First-principles data

Compound, Symmetry, System, measured, Functional, Remark, Result
MnPt2Ni3, Pmmm, -, -, PET-OMat-S (machine-learned potential), without LO-TO splitting, top optical phonon 243 cm-1
InBi2Se4, R-3m, -, -, optB88-vdW, -, elastic constant C33 43.59 GPa; elastic constant C44 21.00 GPa; Poisson's ratio (Hill average) 0.317
delta-SnAu, -, -, Young's modulus = 87 GPa (nanoindentation), LDA, -, density of states within about 0.2 eV of the Fermi level 0.321 states/eV per atom; mean Fermi velocity 11.45 10⁵ m/s; shear modulus (Hill average) 24.32 GPa; Young's modulus (Hill average) 67.53 GPa; elastic constant C11 120.5 GPa; elastic constant C12 95.47 GPa
MgY2Zn2Cd2, P1, -, -, PBEsol, -, density of states within about 0.4 eV of the Fermi level 0.600 states/eV per atom; energy relative to the C2/m order 10.15 meV/atom
Mn2CrSiS6, R3, -, -, PBEsol, -, net moment 0.60 μB/atom
LaY2ScP4, Cmmm, -, -, PET-OMat-S (machine-learned potential), -, energy relative to the P2/m order -30.32 meV/atom
ReW3O12, Im-3m, -, -, PBEsol, -, longitudinal speed of sound in a polycrystal 7.739 km/s; transverse speed of sound in a polycrystal 4.299 km/s; elastic Debye temperature 597.7 K
TaV5Rh2, P-4m2, "(001) biaxial strain, ε = +2%", -, PBEsol, -, "energy relative to the unstrained cell 15.63 meV/atom; mean in-plane stress, positive in tension 9.041 GPa"